Calculated properties

[isotropic Eliashberg theory in PBEsol] BaPdTlBi (Cmcm): superconducting transition temperature from isotropic Eliashberg theory = 1.5 K
[isotropic Eliashberg theory in r2SCAN] tetragonal Ga4Ti2Zr (I4/mmm, tetragonal): superconducting transition temperature from isotropic Eliashberg theory = 0.6 K
[isotropic Eliashberg theory in PBEsol] hexagonal Be3CuMo2 (P6_3/mmc, hexagonal): superconducting transition temperature from isotropic Eliashberg theory = 0.0 K
[isotropic Eliashberg theory in r2SCAN] cubic PtCaNaH6 (F-43m, cubic): superconducting transition temperature from isotropic Eliashberg theory = 1.3 K
[isotropic Eliashberg theory in PBEsol] hcp TcH: superconducting transition temperature from isotropic Eliashberg theory = 0.4 K
[isotropic Eliashberg theory in PBEsol] orthorhombic SnAl2GaLa2 (Imm2, orthorhombic): superconducting transition temperature from isotropic Eliashberg theory = 0.4 K
[isotropic Eliashberg theory in PBEsol] hexagonal In2La2I (P6_3/mmc, hexagonal): superconducting transition temperature from isotropic Eliashberg theory = 0.0 K
[isotropic Eliashberg theory in PBEsol] tetragonal Pd2SrP2 (I4/mmm, tetragonal): superconducting transition temperature from isotropic Eliashberg theory = 0.5 K; vs measured: superconducting temperature 0.7 K (by heat capacity, on a single crystal)
[isotropic Eliashberg theory in r2SCAN] hexagonal Tc3ReZr2 (P6_3/mmc, hexagonal): superconducting transition temperature from isotropic Eliashberg theory = 11.4 K
[isotropic Eliashberg theory in PBEsol] CaCoSi (P4/nmm): superconducting transition temperature from isotropic Eliashberg theory = 0.0 K
[isotropic Eliashberg theory in PBEsol] C14 Mg2Ca: superconducting transition temperature from isotropic Eliashberg theory = 0.0 K
[isotropic Eliashberg theory in r2SCAN] tetragonal CuZrHf (I4mm, tetragonal): superconducting transition temperature from isotropic Eliashberg theory = 0.0 K
[isotropic Eliashberg theory in PBEsol] Ti4GaN2H (P3m1): superconducting transition temperature from isotropic Eliashberg theory = 0.0 K
[isotropic Eliashberg theory in PBEsol] cubic Hf3ScCN3 (Pm-3m, cubic): superconducting transition temperature from isotropic Eliashberg theory = 0.7 K
[isotropic Eliashberg theory in PBEsol] Ru2PdBe2 (I4/mmm): superconducting transition temperature from isotropic Eliashberg theory = 1.2 K
[isotropic Eliashberg theory in PBEsol] tetragonal Ir2BaP2 (I4/mmm, tetragonal): superconducting transition temperature from isotropic Eliashberg theory = 1.8 K; vs measured: superconducting temperature 2.1 K (by resistivity and magnetisation, on a polycrystal)
[isotropic Eliashberg theory in PBEsol] tetragonal AlCa2Ge2 (P4/mbm, tetragonal): superconducting transition temperature from isotropic Eliashberg theory = 6.6 K
[isotropic Eliashberg theory in r2SCAN] trigonal InMg2La3 (P-3m1, trigonal): superconducting transition temperature from isotropic Eliashberg theory = 2.0 K
[isotropic Eliashberg theory in PBEsol] tetragonal ZnTcZrLu (P4mm, tetragonal): superconducting transition temperature from isotropic Eliashberg theory = 0.5 K
[isotropic Eliashberg theory in PBEsol] hexagonal NiSrSb (P-6m2, hexagonal): superconducting transition temperature from isotropic Eliashberg theory = 0.0 K
[isotropic Eliashberg theory in PBEsol] cubic Al3Ir (Pm-3n, cubic): superconducting transition temperature from isotropic Eliashberg theory = 0.0 K
[isotropic Eliashberg theory in PBEsol] tetragonal Al3CuLa (I4mm, tetragonal): superconducting transition temperature from isotropic Eliashberg theory = 0.0 K
[isotropic Eliashberg theory in PBEsol] SrAg2Tl (Pmma): superconducting transition temperature from isotropic Eliashberg theory = 0.0 K
[isotropic Eliashberg theory in PBEsol] cubic PdBiTe (P2_13, cubic): superconducting transition temperature from isotropic Eliashberg theory = 0.2 K; vs measured: superconducting temperature 1.2 K (cobaltite type, approximate)
[isotropic Eliashberg theory in r2SCAN] LaPdSn3 (I4mm): superconducting transition temperature from isotropic Eliashberg theory = 0.0 K
[isotropic Eliashberg theory in PBEsol] CaAcRh4 (F-43m): superconducting transition temperature from isotropic Eliashberg theory = 0.9 K
[isotropic Eliashberg theory in PBEsol] half-Heusler PtMgSb: superconducting transition temperature from isotropic Eliashberg theory = 0.2 K
[isotropic Eliashberg theory in PBEsol] YIrC (P213): superconducting transition temperature from isotropic Eliashberg theory = 1.4 K
[isotropic Eliashberg theory in PBEsol] La2AsI2 (P-3m1): superconducting transition temperature from isotropic Eliashberg theory = 0.0 K
[isotropic Eliashberg theory in PBEsol] rhombohedral Ta2SnSe4 (R-3m, rhombohedral): superconducting transition temperature from isotropic Eliashberg theory = 6.7 K
[isotropic Eliashberg theory in PBEsol] tetragonal AgNb4Hf2 (I4/mmm, tetragonal): superconducting transition temperature from isotropic Eliashberg theory = 7.4 K
[isotropic Eliashberg theory in PBEsol] hexagonal AlBaGe (P6_3/mmc, hexagonal): superconducting transition temperature from isotropic Eliashberg theory = 6.3 K; vs measured: AlBaGe (P-6m2): superconducting temperature 6.3 K (by magnetic susceptibility, on a pressed powder)